DFT results

compound & space group & case & theory & remark & result & lab value \\
\hline
MgTiO$_3$ & C2/m & - & rigid-ion Morse (force field) & - & volume 11 Å^3/atom & MgTiO3 (R-3): volume = 10.25 Å³/atom (diffraction) \\
TaC & - & thin (110)-oriented layer, thickness ~10 Å, Zr replacing the outermost Ta atoms & DFT (PBE) & - & electron work function 2.9 eV & - \\
(11$\bar{2}$0) PdNi surface & R$\bar{3}$m & 9.3 Å thick film & EAM (force field) & - & E$_{surf}$ 1.8 J/m² & - \\
(110) NbP surface & I4$_1$md & 8.2 Å thick film & PW91 & doubtful: it includes the strain energy of another functional's geometry & E$_{surf}$ 2.1 J/m² & - \\
Hf$_3$C$_2$N & C2/m & substitutional Ta on the Hf site (site 1 of 2), 1 of 15 replaced & DFT (PBE) & doubtful: it includes the strain energy of another functional's geometry & ΔE$_{sub}$ 1.0 eV & - \\
(110) zinc-blende SiGe surface & - & d$_{slab}$ = 9.8 Å, hydrogen termination & DFT (PBEsol) & - & calculated direct band gap 0.979 eV & - \\
Al6As4BiSb & C222 & - & DFT (PBEsol) & doubtful & static k value 13 & - \\
W$_2$Se$_3$Te & P3m1 & substitutional Cr on the W site (next to 6 Se), 1 of 8 replaced & rev-vdW-DF2 & doubtful & ΔE$_{sub}$ 0.4 eV & - \\
WMoS$_3$Se & Cm & nanosheet, 1-layer slab & DFT (LDA) & doubtful & IP 5.7 eV & - \\
RuNiGe$_2$ & P4/mmm & - & DFT (PBE) & - & calculated band-gap energy 0.0 eV & - \\
Pb$_3$BiSb$_5$Te$_{12}$ & - & nanosheet & DFT (PBE) & - & orientationally averaged effective hole mass (harmonic average) 0.307 mₑ & - \\
In2Sb2Te3Se3 & - & sheet & DFT (PBE) & - & mixing energy relative to isostructural InSbTe$_3$ and InSbSe$_3$ sheets 17.69 meV/atom & - \\
SrF$_2$ & - & thin (111)-oriented layer, thickness ~10 Å, H replacing the outermost F atoms & revPBE+D3(BJ) & - & calculated direct band gap 5.143 eV & - \\
zircon (ZrSiO$_4$) & - & (110) surface, 7.0 Å thick film & DFT (PBEsol) & doubtful: it includes the strain energy of another functional's geometry & E$_{surf}$ 1.4 J/m² & - \\
(11$\bar{2}$0) AlB2-type DyGa$_2$ surface & - & 4.3 Å thick film & SevenNet-0 (machine-learned potential) & - & E$_{surf}$ 1.0 J/m² & - \\
Pt$_4$Te$_5$S$_3$ & P3m1 & - & r2SCAN+D3(BJ) & - & volume 22 Å^3/atom & - \\
Zr$_3$TiN$_4$ & Pmmm & - & DFT (PBE) & - & unit-cell parameter a 3.198 angstrom; b 4.529 angstrom; c 6.394 angstrom & - \\
Li$_2$TaNbO$_6$ & C2 & - & DFT (LDA) & doubtful: the cell and its end members may not have kept one structure & enthalpy of mixing ΔH$_{mix}$ from the C2/m end members LiNbO$_3$ and LiTaO$_3$ 0.552 meV/atom & - \\
1T-TiSe$_2$ & - & neutral Se vacancy, supercell of 27 atoms, under titanium-rich conditions & SevenNet-l3i5 (machine-learned potential) & doubtful: it includes the strain energy of another functional's geometry & E$_{form}$ -0.2 eV & - \\
InGaAl2P4 & P1 & - & DFT (LDA) & - & volume 21 Å^3/atom & - \\
4H-ZnS & P63mc & neutral F interstitial, under +2.4% of biaxial strain in the (0001) plane, 32-atom cell & DFT (PBE) & - & calculated largest gap near E$_F$ 1.919 eV; calculated E$_{LUMO}$ − E$_{HOMO}$ 0.000 eV & undoped ZnS (4H, P63mc): band gap = 3.85 eV \\
(10$\bar{1}$0) Ti$_3$CN$_2$ surface & P$\bar{3}$m1 & 7.9 Å thick film & DFT (PBE) & - & avg. NN distance r$_{NN}$ 1.989 angstrom; slab thickness between the outermost nuclei 6.621 angstrom; shortest interatomic distance d$_{min}$ 1.898 angstrom & - \\
Ga$_3$NO$_3$ & R$\bar{3}$m & neutral N vacancy, 28-site supercell & DFT (PBE) & - & mean outward NN displacement Δr around the defect -0.004 angstrom; maximum host-atom displacement 0.104 angstrom & - \\
delta-GaSe & - & - & hybrid DFT (HSE06) & - & calculated band-gap energy 1.7 eV & GaSe (P63mc): band gap = 3.5 eV (film, 1 layer, 77 K, scanning tunnelling spectroscopy) \\
BiSbTe$_3$ & P2/m & nanosheet, 2-layer & PBE+D3 & - & IP 4.8 eV & - \\
HfZrH$_4$ & C2/m & - & DFT (PBE) & - & density of states N(E) averaged over approximately E$_F$ ± 0.4 eV 0.221 states/eV per atom & - \\
In4Sb3As & P-43m & neutral Sb vacancy, 32-atom cell, from the pure elements & revPBE+D3(BJ) & doubtful: it includes the strain energy of another functional's geometry & E$_{form}$ 2.3 eV & - \\
Si3GeSn2 & Imm2 & (100) surface, 8.2 Å film, hydrogen-capped & hybrid DFT (HSE06) & - & E$_{vac}$ − E$_{CBM}$ 3.3 eV & - \\
Cd$_3$Zn$_2$S$_3$Se$_2$ & R3m & - & Stillinger-Weber (force field) & - & softest optical mode frequency at q = 0 (negative if unstable) 50.10 cm-1 & - \\
Li2MnNiO4 & I-4m2 & neutral Ni-on-Mn antisite, 32-atom cell & DFT (PBE) & - & mean outward NN displacement Δr around the defect 0.067 angstrom; maximum host-atom displacement 0.076 angstrom & - \\
TaW2MoN4 & P-3m1 & Bi substituting for Ta, 1 in 4 & PET-MAD-S 1.6 (machine-learned potential) & - & ΔE$_{sub}$ 6.4 eV & - \\
Cd$_6$ZnTe$_7$ & Cm & - & DFT (r2SCAN) & - & unit-cell parameter a 15.22 angstrom; b 4.586 angstrom; c 13.80 angstrom; angle between the a and c axes of the conventional cell 95.82 ° & - \\